First-principles data

| compound | symmetry | case | functional | remark | result | lab value |
|---|---|---|---|---|---|---|
| pyrochlore O7Ru2Sm2 | - | - | DFT-PBEsol | - | a 10.19 Å | a = 10.28 Å (pyrochlore) |
| V2Sn2S5Se3 | Cm | - | SevenNet-0 (machine-learned potential) | doubtful: it includes the strain energy of another functional's geometry | E_form -0.56 eV atom⁻¹ | - |
| Ni7W | P-6m2 | Pd incorporated on the Ni sublattice (Pd_Ni) (site 3 of 3), on 1 of 21 sublattice sites | DFT-PBEsol | - | substitution energy 0.24 eV | - |
| Cs2PdSeTe | Cm | As substituting for Te, 1 in 7 | DFT (r2SCAN) | - | substitution energy 1.31 eV | - |
| Y4SnSiS2 | I-4m2 | - | DFT (r2SCAN) | - | incompressibility 73 GPa | - |
| Fe2CoPtNi2 | P4mm | (110) surface, 3.6 Å film | DFT-PBEsol | - | calculated bandgap energy 0.00 eV | - |
| Al | I4/mmm | - | PET-OMAD-S (machine-learned potential) | - | cell volume per atom 16.2 Å³ per atom | Al (Fm-3m): volume 16.60 Å³/atom (diffraction) |
| CGe | P2/m | atomically thin sheet, 1L | DFT (LDA) | - | work function φ 4.60 eV | - |
| In5NP2As2 | Cm | (010) surface, 6.1 Å film | DFT-PBEsol | - | surface formation energy 0.66 J/m^2 | - |
| Ga2In3N8Sc3 | P2/m | Si incorporated on the Ga sublattice (Si_Ga) (site 2 of 2), on 1 of 4 sublattice sites | hybrid DFT (HSE06) | - | calculated largest Eg near the Fermi energy 1.515 eV; calculated energy gap between occupied and unoccupied states 0.000 eV | - |
| Au4BaLa | I-4m2 | Zn incorporated on the Au sublattice (Zn_Au) (site 1 of 2), on 1 of 20 sublattice sites | DFT (r2SCAN) | - | substitution energy 0.28 eV | - |
| CuF3Na | Pnma | (100) slab, 11.1 Å slab | TASK | - | maximum spin magnetic moment on a single atom 0.774 μB | - |
| C2HfS2Sc3 | P3m1 | (11-20) slab, 5.1 Å slab | DFT (r2SCAN) | - | mean nearest-neighbor separation 2.270 Å; separation of the film's two opposite outermost atomic planes 4.085 Å; smallest interatomic separation 2.131 Å | - |
| stannite-type Cu2GeSe4Zn | - | Ti incorporated on the Ge sublattice (Ti_Ge), on 1 of 4 sublattice sites | TM | doubtful: it includes the strain energy of another functional's geometry | substitution energy -1.73 eV | - |
| Al4NiPt2 | R-3m | (10-10) slab, 4.8 Å slab | DFT (LDA) | - | work function φ 4.45 eV | - |
| Nb2W | - | (001) slab, with a thickness of about 10 Å | optPBE-vdW | - | work function φ 4.05 eV | - |
| Nb2TiMoC4 | I-4m2 | (100) surface, 11.0 Å film | r2SCAN+D3(BJ)-ATM | - | surface formation energy 1.73 J/m^2 | - |
| AgGaO8Se2 | C2/m | neutral vacancy on the Ga sublattice (V_Ga), 48-atom supercell | DFT (LDA) | - | net spin magnetic moment per cell 3 μB; maximum spin magnetic moment on a single atom 0.358 μB | - |
| AuCuSn2 | R-3 | (11-20) surface, 7.3 Å film | r2SCAN+SOC | - | work function φ 4.43 eV | - |
| LiTl | Pm-3m | (110) slab, 7.2 Å slab | DFT (r2SCAN) | - | surface formation energy 0.50 J/m^2 | - |
| Cs2HgK2Sb2 | R-3m | Tl incorporated on the Hg sublattice (Tl_Hg), on 1 of 4 sublattice sites | DFT (r2SCAN) | - | calculated largest Eg near the Fermi energy 0.879 eV; calculated energy gap between occupied and unoccupied states 0.000 eV | - |
| CoFe2Ni | R3m | (11-20) slab, 7.4 Å slab | HISS | doubtful: it includes the strain energy of another functional's geometry | surface formation energy 1.35 J/m^2 | - |
| Tl3Cu3Ta2S8 | P1 | As substituting for S (site 1 of 4), 1 in 16 | HSEsol | - | calculated largest Eg near the Fermi energy 1.613 eV; calculated energy gap between occupied and unoccupied states 0.933 eV; net spin magnetic moment per cell 1 μB; maximum spin magnetic moment on a single atom 0.263 μB | - |
| Ag2GeHgSSe3 | Cm | (010) slab, 8.3 Å slab | DFT-PBEsol | - | E_vac − E_VBM 5.82 eV | - |
| Mo2S7Sn2Te | Cm | N incorporated on the S sublattice (N_S) (site 4 of 5), on 1 of 28 sublattice sites | hybrid DFT (HSE06) | - | substitution energy 1.49 eV | - |
| CaGe2PdPt | P4/nmm | (100) slab, 4.3 Å slab | DFT (r2SCAN) | - | work function φ 3.86 eV | - |
| ordered W0.5Mo0.5Se2 | R3m | As incorporated on the Se sublattice (As_Se) (site 4 of 4), on 1 of 16 sublattice sites | hybrid DFT (HSE06) | - | calculated largest Eg near the Fermi energy 0.889 eV; calculated energy gap between occupied and unoccupied states 0.000 eV | W0.5Mo0.5Se2 (monolayer, P63/mmc): optical gap 1.57 eV (monolayer, 300 K, photoluminescence) |
| Nb9Mo7 | Pm-3m | - | DFT (r2SCAN) | - | D(E) averaged from about 0.4 eV below to about 0.4 eV above EF 0.750 states/eV per atom | - |
| Sn3ZnO4 | Amm2 | Ga substituting for Zn (site 1 of 2), 1 in 4 | r2SCAN+D3(BJ) | - | a 3.770 Å; length of lattice vector b 7.564 Å; cell length c 18.89 Å; mean dopant-site bond length (CN = 4) 2.023 Å; relative variation of the volume per atom -1.552 % | - |
| BrClZr | R3m | atomically thin sheet, 1L | HSE06+D3(BJ) | doubtful | conduction band minimum below the vacuum level 2.90 eV | - |
| Y2Ni6B | - | (111) film, about 9 Å thick (on the ordered crystal's own axes) | HSE12 | - | D(E) averaged from about 0.2 eV below to about 0.2 eV above EF 0.356 states/eV per atom | - |
| Cd3MgSTe3 | P3m1 | (11-20) slab, 11.1 Å slab | N12-SX | - | calculated bandgap energy 2.40 eV | - |